Calculated properties

[PET-MAD-S 1.6 (machine-learned potential)] Tl₂Ba₂CuO₆ in No. 64, ε_biax = -0.8% in the (001) plane: strain energy = 0.993 meV/atom, mean in-plane normal stress in the tension-positive convention = -1.276 GPa
[r2SCAN+rVV10] WGeSi in I4mm: near-Fermi-level density of states (DOS, window half-width ≈ 0.2 eV) = 0.121 states/eV per atom
[HSE06@PBE] MgGeO₂ in No. 36: theoretical band gap = 2.74 eV
[vdW-DF-cx] RbNaNiF₄ in No. 107 (remark: doubtful: it includes the strain energy of another functional's geometry): ΔH_f = -2.39 eV per atom
[MACE-MPA-0 (machine-learned potential)] NbWCo₄ in No. 216 (remark: without LO-TO splitting): top zone-centre optical mode = 325 1/cm
[MACE-MPA-0 (machine-learned potential)] L12 Pt₃Zn in No. 221, under uniaxial strain of +3% in the [001] direction: strain energy = 4.887 meV/atom, axial stress under uniaxial loading (tensile positive) = 3.579 GPa
[PBEsol] Hf₂TiSiO₈ in No. 119, under uniaxial strain of -1.2% in the [110] direction: strain energy = 0.759 meV/atom, axial stress under uniaxial loading (tensile positive) = -1.779 GPa
[PBEsol] LuSi2NbO8 in I-4m2, +2.4% biaxial strain in the (100) plane: orientationally averaged effective hole mass (harmonic average) = 2.548 m_0, strain energy = 18.51 meV/atom, mean in-plane normal stress in the tension-positive convention = 11.34 GPa
[PBEsol] InGaAlP₃ in No. 44, (001)-plane biaxial strain: +3%, cell clamped out of plane (remark: doubtful): static dielectric constant ε_0 = 13.4
[HSE06@PBE] In₅GaAl₂N₈ in No. 8, (001)-plane biaxial strain: -3.6%, cell clamped out of plane: theoretical band gap = 1.79 eV
[GFN1-xTB (tight binding)] hexagonal close-packed Ru, [0001], [11̄00] shear strain component = +3.38%: strain energy = 6.781 meV/atom, σ_shear = 4.502 GPa
[PET-OMat-S (machine-learned potential)] Pb₂ZrTiO₆ in No. 99, ε_biax = -2.4% in the (001) plane: strain energy = 3.370 meV/atom, mean in-plane normal stress in the tension-positive convention = -1.762 GPa
[PBE] Li₂CO₃ in No. 12: atomic volume = 9.4 Å³ per atom; vs experiment: Li2CO3 (C2/c): volume 9.88 Å³/atom (diffraction)
[r2SCAN] rock-salt PbTe: crystallographic density D_x = 8.015 g/cm³, mean NN distance = 3.261 Å, unit-cell edge length a = 6.522 Å, average nearest-neighbor distance at the 6-coordinate Te site = 3.261 Å; vs experiment: density 8.2459 g/cm³ (cubic), a = 6.44 Å (NaCl type (B1))
[PET-MAD-S 1.6 (machine-learned potential)] Cs₂GeCl₆ in No. 225, ε_biax = -0.75% in the (001) plane: strain energy = 0.300 meV/atom, mean in-plane normal stress in the tension-positive convention = -0.179 GPa
[SevenNet-0 (machine-learned potential)] ordered Sn₀.₁₂₅Ge₀.₁₂₅Si₀.₇₅ in No. 111, P = 0.5 GPa: lowest ω_opt(Γ) (< 0 if imaginary) = 105.9 1/cm